DFT-r2SCAN gives tetragonal HfGeSe (P4/nmm) a cell volume per atom of 18.8 Å^3/atom. Experiment gives it a volume of 18.61 Å³/atom (diffraction).
DFT-r2SCAN predicts that hexagonal ZrCoSn (P-62m) has a magnetic moment per atom of 0.00 Bohr magnetons per atom.